First-principles data

HSE06 gives a Ni substitutional on Cd in chalcopyrite cadmium silicon arsenide (No. 122) (1 in 8) a theoretical gap between filled and empty levels of 0.000 eV, a net spin moment of the cell of 1.999 μB and a largest spin moment on one atom of 1.149 μB.
PBEsol gives the (0001) surface of MgNi2Cu3 (R-3m) (18.8 Å film) a surface energy of 1.3 J/m².
LDA predicts that the (100) Co3Fe surface (No. 139) (3.5 Å film) has a net moment of 2.1 μB per atom.
LDA predicts that neutral interstitial C in Zn3Cu2 (No. 43) (30-atom cell) has a density of states within about 0.4 eV of the Fermi level of 0.220 states/eV per atom.
r2SCAN gives a C substitutional on N in Y2NO (No. 166) (1 in 7) a lattice constant a of 3.434 Å, a lattice constant c of 16.85 Å, a mean distance from the doped site to its 6 nearest neighbours of 2.404 Å and a change in volume per atom of 0.998 %.
LDA predicts that ZnLa2Ca (No. 71) has a density of states within about 0.2 eV of the Fermi level of 1.102 states/eV per atom and a mean Fermi velocity of 2.931 10⁵ m/s.
LDA predicts that NbZrO4 (No. 109) (remark: doubtful: it includes the strain energy of another functional's geometry) has an energy of formation of -3.3 eV per atom.
PBEsol+DMFT gives the (110) CoRuZrSc surface (No. 216) (4.5 Å film) a largest lasting moment of a d shell in the paramagnet of 0.240 μB, a largest instantaneous moment of a d shell of 1.470 μB and a mass enhancement of the quasiparticles of 1.186.
SevenNet-0 (machine-learned potential) gives In2Ni6N (No. 225) a lowest optical phonon at the zone centre (negative if imaginary) of 67.34 cm⁻¹.
HSEsol predicts that a (10-10)-oriented film of Zn2Cd3MgS6 (about 12 Å thick ({11-20} on the underlying hexagonal axes), with Te for the outermost S) has a theoretical band gap of 3.0 eV.
HSE06 gives the (100) surface of Ta2NbMo5 (I4/mmm) (11.2 Å film) a theoretical band gap of 0.0 eV.
HSE12s gives the (010) SnPb4Se4Te surface (No. 8) (8.7 Å film) a theoretical smallest direct gap of 1.389 eV. In the lab, bulk SnPb4Se4Te (alloy, Fm-3m) shows a band gap of 0.14 eV (300 K, handbook value).
LDA predicts that V3ZrN4 (No. 221) (remark: doubtful: it includes the strain energy of another functional's geometry) has an energy of formation of -1.7 eV per atom.
r2SCAN+D3(BJ)-ATM predicts that an atomically thin sheet of Hf3S2SeTe3 (No. 8) (2 layers) has a cleavage energy of 0.3 J/m².
MS0 gives an atomically thin sheet of PdVTe4 (No. 8) (2 layers) (remark: doubtful) a work function of 4.7 eV.
r2SCAN gives neutral Tl on the Pd site in PdTl2Br4 (No. 123) (28-atom cell) a mean outward shift of the defect site's first shell of neighbours of 0.267 Å and a largest shift of a host atom of 0.286 Å.
r2SCAN predicts that a La substitutional on Y in FeYSi (No. 129) (1 in 8) has a substitution energy of 0.4 eV.
PBEsol predicts that the (100) Mo8V surface (No. 139) (9.3 Å film) has a density of states within about 0.2 eV of the Fermi level of 0.950 states/eV per atom.
WC gives zirconia (No. 137) a volume of 11 Å³ per atom. In experiments on ZrO2 (P42/nmc), the volume is 11.13 Å³/atom (diffraction).
LDA predicts that the (010) SnBa3Cl2 surface (No. 71) (9.9 Å film) has a density of states within about 0.2 eV of the Fermi level of 0.436 states/eV per atom.
r2SCAN+rVV10 predicts that a neutral Pt vacancy (next to 3 S and 3 Se) in SnPt2SSe5 (P3m1) (36-atom cell, from the pure elements) (remark: doubtful: it includes the strain energy of another functional's geometry) has a defect formation energy of 4.5 eV.
PBEsol+D3(BJ) gives a Sb substitutional on Se in La2OSe2 (No. 72) (1 in 12) a net spin moment of the cell of 1 μB and a largest spin moment on one atom of 0.473 μB.
r2SCAN predicts that W4GeSi7 (No. 99) has a density of states within about 0.4 eV of the Fermi level of 0.114 states/eV per atom.
r2SCAN predicts that the (010) HgCd4Se2Te3 surface (No. 160) (4.5 Å film) has an ionization potential of 5.7 eV.
rVV10 predicts that an atomically thin sheet of Ac2SiBr2 (No. 164) (3 layers) has a cleavage energy of 0.3 J/m².
r2SCAN gives a Ba substitutional on K (site 1 of 2) in TlScK2I6 (No. 146) (1 in 8) a net spin moment of the cell of 1 μB and a largest spin moment on one atom of 0.265 μB.
HSE06 gives RhLiKF6 (No. 149) a theoretical gap between filled and empty levels of 2.268 eV and a largest spin moment on one atom of 0.802 μB.
HSEsol gives a Hg substitutional on Au in Al4Ga2AuLa (No. 123) (25% Hg) a density of states within about 0.4 eV of the Fermi level of 0.215 states/eV per atom.
BEEF-vdW gives a Ga substitutional on Al (site 1 of 3) in Al4Pt3IrY2 (No. 115) (1 in 16) a density of states within about 0.4 eV of the Fermi level of 0.551 states/eV per atom.
r2SCAN gives a Cd substitutional on Sn in Sn2In3CoCa3 (No. 189) (1 in 6) a substitution energy of 0.4 eV.
r2SCAN+D3(BJ) gives a sheet of Sr2CaI6 (C2/m) (2 layers) an ionization potential of 7.0 eV.
r2SCAN-L gives a Si substitutional on Ga in GaRu4Zr3 (No. 166) (1 in 4) (remark: doubtful: it includes the strain energy of another functional's geometry) a substitution energy of -0.1 eV.